First-principles data

| formula | space group | case | method | remark | net magnetization [μB/atom] | lab value |
|---|---|---|---|---|---|---|
| CaMn2NP | Cmcm | - | PBEsol | - | 0.4 | - |
| NiRhF6 | R-3 | on the lattice of ZnRhF6 | PBEsol | - | 0.4 | - |
| CoNi3 | R-3m | +2.4% biaxial strain in the (0001) plane | HISS | doubtful: it relaxed to a cell whose proportions differ from the given one's by over 8% | 1.2 | unstrained CoNi3 (alloy, Fm-3m): saturation moment per atom = 0.9625 μB (magnetic induction) |
| AgCr2BiCl8 | I422 | - | r2SCAN | not the ground state | 0.7 | - |
| nickel germanate | Fd-3m | -2% biaxial strain in the (001) plane | r2SCAN | - | 0.6 | - |
| NaVI3 | P6_3/mmc | - | PBEsol | not the ground state | 0.6 | - |
| Ni2PdIn | P4/mmm | on the lattice of Ni2AuIn | HSE06 | - | 0.4 | - |
| CrMoIr8 | P4/m | - | WC | - | 0.1 | - |
| ilmenite TiNiO3 | R-3 | - | r2SCAN | not the ground state | 0.4 | saturation moment per atom = 0.446 μB (in a saturating field, 1.5 K, pulsed-field magnetisation) |
| Fe2Rh | Fd-3m | - | LDA | - | 1.3 | - |
| Ti3Zn2Cd | Cmmm | on the lattice of Ti3Zn2Ga | HSE06 | - | 0.5 | - |
| CoCu5 | P2/m | - | PBEsol | - | 0.2 | - |